DFT results

| crystal | space group | system | method | cell volume per atom [A^3/atom] | lab value |
|---|---|---|---|---|---|
| Al2In2P3Sb | Cm, monoclinic | - | PBEsol | 24.7 | - |
| Ag2CaP | Cm, monoclinic | - | PBEsol | 21.5 | - |
| C4NbW3 | P-6m2, hexagonal | - | revTPSS | 10.6 | - |
| BaCdOSe | P63mc | - | PBEsol+D3 | 24.5 | - |
| AgCl6NaPbSn | R3, rhombohedral | - | N12-SX | 29.2 | - |
| tetragonal lanthanum oxide fluoride | - | - | LDA | 15.5 | volume 16.32 Å³/atom (diffraction) |
| AsBeCu | R-3m, rhombohedral | - | r²SCAN | 14.1 | - |
| AgCNS | Pnnm, orthorhombic | (001)-plane biaxial strain: +0.75% | HSE06 | 22.3 | unstrained AgCNS (Pnnm): volume 20.16 Å³/atom (diffraction) |
| GaRhTi | P6_3/mmc, hexagonal | - | PET-OMAD-S (machine-learned potential) | 14.3 | - |
| SbSc2 | P4/nmm, tetragonal | - | PBEsol | 22.4 | volume 23.09 Å³/atom (293 K, diffraction) |
| AlInSb2 | I-42d, tetragonal | - | PBEsol | 31.6 | - |
| Mo2Ta3V | P4/mmm, tetragonal | - | MACE-MPA-0 (machine-learned potential) | 16.6 | - |
| SeTeZn2 | R3m, rhombohedral | - | SG4 | 25.1 | - |
| PbSSe2TeZn3 | Cm, monoclinic | - | PBEsol+D3 | 24.3 | - |
| body-centered cubic columbium | - | uniaxial strain ε = +1.5% along [001] | GFN1-xTB (tight binding) | 19.2 | unstrained Nb (Im-3m): volume 18.07 Å³/atom (diffraction) |
| GeMg2P4Si | I-4, tetragonal | - | r2SCAN+rVV10 | 21.3 | - |